r²SCAN gives cubic Th3As4 (space group I-43d) a volume of 25 Å³ per atom. HSE gives tetragonal ordered ZnSe0.2S0.8 (space group I-4m2) a volume of 21 Å³ per atom. HSE predicts that hexagonal Zn2Mo3O8 (space group P6_3mc) has a volume of 11 Å³ per atom. Measurements on it find a volume of 11.03 Å³/atom (293 K, diffraction). r²SCAN predicts that CuGa2AsTe2 (space group I-4m2) has a volume of 26 Å³ per atom. r2SCAN+U gives CaWO4 (space group I41/a) a volume of 13 Å³ per atom. Experimentally, it has a volume of 13.03 Å³/atom (diffraction). r²SCAN gives Nb3Te4 (space group P63/m) a volume of 26 Å³ per atom. As measured, Nb3Te4 (P63/m) has a volume of 25.69 Å³/atom (diffraction). r²SCAN gives orthorhombic MnFe2B4 (space group Immm) a volume of 8 Å³ per atom. r2SCAN+rVV10 predicts that monoclinic LaAsP4 (space group P2_1/m) has a volume of 23 Å³ per atom. r2SCAN+U+rVV10 predicts that orthorhombic PtVO4 (space group Cmmm) has a volume of 10 Å³ per atom. r²SCAN predicts that Na6MgCl8 Suzuki phase has a volume of 23 Å³ per atom. HSE predicts that orthorhombic BaLa3MgAlO8 (space group Amm2) has a volume of 14 Å³ per atom. r²SCAN gives double perovskite Sr2LuRuO6 a volume of 13 Å³ per atom. When it is measured, the volume is 13.36 Å³/atom (diffraction). r2SCANh predicts that rhombohedral Mg3Ga2Se6 (space group R3) has a volume of 26 Å³ per atom. r2SCAN+U predicts that rhombohedral MgFe2Cr3O8 (space group R3m) has a volume of 11 Å³ per atom. r²SCAN gives orthorhombic Ca(SH)2 (space group Pnnm) a volume of 20 Å³ per atom. vdW-DF-cx gives NdOsI (space group P-3m1) a volume of 30 Å³ per atom. r²SCAN gives triclinic Fe9Ga7O24 (space group P1) a volume of 10 Å³ per atom. r²SCAN gives Sc4BiS2 (space group Cmcm) a volume of 21 Å³ per atom. r²SCAN gives cubic ordered MgTe0.25S0.75 (space group Pm-3m) a volume of 20 Å³ per atom. r²SCAN predicts that orthorhombic NbRuB3 (space group Cmcm) has a volume of 9 Å³ per atom. r²SCAN gives hexagonal V2AlN (space group P6_3/mmc) a volume of 12 Å³ per atom. r²SCAN predicts that chalcopyrite ZnSnAs2 has a volume of 25 Å³ per atom. In the lab, ZnSnAs2 (I-42d) shows a volume of 25.04 Å³/atom (diffraction). r²SCAN gives Mg2SiO4 (space group Fd-3m) a volume of 9 Å³ per atom. Experiment gives it a volume of 9.36 Å³/atom (diffraction). r²SCAN predicts that rhombohedral Ba3Pd7B2 (space group R-3m) has a volume of 19 Å³ per atom.